{"compound": "LiSm₃SiSe₃S₄", "space_group": "P6₃", "method": "DFT-HSE06", "mean atomic volume [A^3/atom]": 22.0}
{"compound": "Y₅Th₃B₂₀", "space_group": "P1", "method": "DFT-r2SCAN", "mean atomic volume [A^3/atom]": 12.8}
{"compound": "LiZr₂RhIrCuSn₂", "space_group": "R3m", "method": "r²SCAN+rVV10", "mean atomic volume [A^3/atom]": 16.7}
{"compound": "Gd₂Y₂O₄TeF₂", "space_group": "I4/mmm", "method": "DFT-r2SCAN", "mean atomic volume [A^3/atom]": 16.2}
{"compound": "RhSbSe", "space_group": "P2₁3", "method": "r²SCAN+rVV10", "mean atomic volume [A^3/atom]": 19.9}
{"compound": "VMo", "space_group": "Fd3̄m", "method": "DFT-r2SCAN", "mean atomic volume [A^3/atom]": 14.4}
{"compound": "WO₃", "space_group": "Cc", "experimental value": "WO3 (P21/c): volume 13.22 Å³/atom (diffraction)", "method": "PBE0", "mean atomic volume [A^3/atom]": 16.8}
{"compound": "Na₂TlW₂Mo₂O₁₂", "space_group": "P4₂/nnm", "method": "DFT-r2SCAN", "mean atomic volume [A^3/atom]": 12.3}
{"compound": "CdI2-type PtO₂", "method": "rev-vdW-DF2", "mean atomic volume [A^3/atom]": 11.8}
{"compound": "Cu₂Al₃", "space_group": "P3̄m1", "method": "DFT-r2SCAN", "mean atomic volume [A^3/atom]": 14.5}
{"compound": "LiSiAsTe", "space_group": "Pca21", "method": "DFT-r2SCAN", "mean atomic volume [A^3/atom]": 25.2}
{"compound": "RbCu₂TaTe₄", "space_group": "Ama2", "method": "r²SCAN+rVV10", "mean atomic volume [A^3/atom]": 30.9}
{"compound": "MoO₃", "space_group": "Pna2₁", "experimental value": "MoO3 (Pnma): volume 12.69 Å³/atom (diffraction)", "method": "r²SCAN+U", "mean atomic volume [A^3/atom]": 13.5}
{"compound": "Ba₂Th₃N₄", "space_group": "P3̄m1", "method": "DFT-r2SCAN", "mean atomic volume [A^3/atom]": 22.1}
{"compound": "ErIn2Ga4", "space_group": "Cmmm", "method": "DFT-r2SCAN", "mean atomic volume [A^3/atom]": 21.3}
{"compound": "HfNb₃", "space_group": "Fm3̄m", "method": "DFT-r2SCAN", "mean atomic volume [A^3/atom]": 18.9}
{"compound": "half-Heusler TiNiGe", "method": "r²SCAN+rVV10", "mean atomic volume [A^3/atom]": 14.7}
{"compound": "MgAgSb", "space_group": "F-43m", "experimental value": "MgAgSb (I-4c2): volume 22.27 Å³/atom (diffraction)", "method": "DFT-r2SCAN", "mean atomic volume [A^3/atom]": 24.6}
{"compound": "CsKI₂", "space_group": "Fd3̄m", "method": "r²SCAN+rVV10", "mean atomic volume [A^3/atom]": 49.4}
{"compound": "Fe₃Pd₂", "space_group": "P4/mmm", "method": "DFT-r2SCAN", "mean atomic volume [A^3/atom]": 13.4}
{"compound": "LaPaO₄", "space_group": "P4/mmm", "method": "DFT-HSE06", "mean atomic volume [A^3/atom]": 13.8}
{"compound": "Cr3Rh2O12", "space_group": "Pbcn", "method": "r²SCAN+U", "mean atomic volume [A^3/atom]": 14.1}
{"compound": "Ti₂MoC₂N", "space_group": "R3̄m", "method": "DFT-r2SCAN", "mean atomic volume [A^3/atom]": 9.9}
{"compound": "Ir₂Sn₃", "space_group": "P6₃/mmc", "method": "DFT-r2SCAN", "mean atomic volume [A^3/atom]": 20.6}